Simulation summary

formula  symmetry  case  measured  theory  result
InAl3NAs3  Cm  -  -  r2SCAN  N(E) within ~0.4 eV of E_F 0.044 states/eV per atom
Nb3Sn (triniobium tin)  #221  -1% biaxial strain in the (111) plane  -  PBEsol  N(E) within ~0.2 eV of E_F 1.010 states/eV per atom
Au3PtTh2  #187  on the lattice of Th2CoAu3  -  r2SCAN+rVV10  N(E) within ~0.2 eV of E_F 0.703 states/eV per atom
TiN (titanium mononitride)  -  -  -  r2SCAN  N(E) within ~0.2 eV of E_F 0.409 states/eV per atom; average v_F 7.292 10⁵ m/s
4H-Au  P63/mmc  -  Au (Fm-3m): volume = 16.96 Å³/atom (diffraction)  revPBE  volume 18.6 A^3/atom
CuIr  #221  -  -  PET-OMAD-S (machine-learned potential)  bulk elastic modulus 247 GPa
Cr3WSb4  P2/m  -  -  PBEsol  ΔE_f 0.28 eV atom⁻¹
AlGa3Sb4  #156  -  -  PBEsol  volume 28.7 A^3/atom